Task: estimate the HSE06+D3(BJ) result for an ultrathin sheet of 3R-WS2 (#160) (3 monolayers).
Answer: calculated band-gap energy 1.73 eV
In the lab, WS2 (R3m) shows an optical gap of 2.0 eV (nanostructure, 1 layer, 295 K, photoluminescence).